HSEsol predicts that Li8HfO6 (space group R-3) (-1.5% biaxial strain in the (0001) plane) has a theoretical min. direct gap of 7.416 eV. PBE+D3(BJ) gives InGaSSe (space group R3m, rhombohedral) (+1.5% [112̄0] uniaxial strain) a theoretical min. direct gap of 0.649 eV. GW (G₀W₀@PBE) gives 4H-silicon carbide (biaxial ε∥ = -1.6%, (0001) plane) a theoretical min. direct gap of 4.225 eV. Experimentally, unstrained SiC (cubic, F-43m) has a smallest direct gap of 6.0 eV (300 K). PBE gives Ba₂TiSnO₆ (space group Fm3̄m, cubic) (+1.6% biaxial (001) strain at constant perpendicular cell length) a theoretical min. direct gap of 2.802 eV. GLLB-SC predicts that CuPt-type InGaP₂ (biaxial ε∥ = -3.6%, (101̄0) plane) has a theoretical min. direct gap of 1.142 eV. In experiments on unstrained InGaP2 (CuPt-ordered, R3m), the band gap is 1.8 eV (298 K, spontaneously ordered sample, approximate value). HSE06 predicts that Sc₄In₃YN₈ (space group Pm, monoclinic) (biaxial ε∥ = +0.8%, (001) plane) has a theoretical min. direct gap of 2.137 eV. PBE+D3(BJ) gives AlSb (space group F-43m) (+2.4% biaxial strain in the (111) plane, other dimensions held) a theoretical min. direct gap of 1.084 eV. When unstrained AlSb (zincblende, F-43m) is measured, the smallest direct gap is 2.22 eV. HSE06@PBE predicts that InAlP₂ (space group P3m1, trigonal) (biaxial ε∥ = +0.5%, (0001) plane) has a theoretical min. direct gap of 1.995 eV. As measured, In0.5Al0.5P (zincblende random alloy, F-43m) has a smallest direct gap of 2.6 eV (film, low-temperature optical absorption). r2SCANh predicts that HfZrO4 (space group Pban) (+2% biaxial strain in the (100) plane) has a theoretical min. direct gap of 5.657 eV. HSE06+D3(BJ)-ATM predicts that Mg₄As₂S (space group P6̄m2, hexagonal) has a theoretical min. direct gap of 1.391 eV. HSE06 predicts that Y2ScInN4 (space group C2/m) (+2% biaxial strain in the (100) plane) has a theoretical min. direct gap of 2.495 eV. PBEsol gives eulytite (bismuth orthosilicate) a theoretical min. direct gap of 4.011 eV. In the lab, Bi4Si3O12 (I-43d) shows an optical gap of 4.35 eV (single crystal, transmission cut-off wavelength).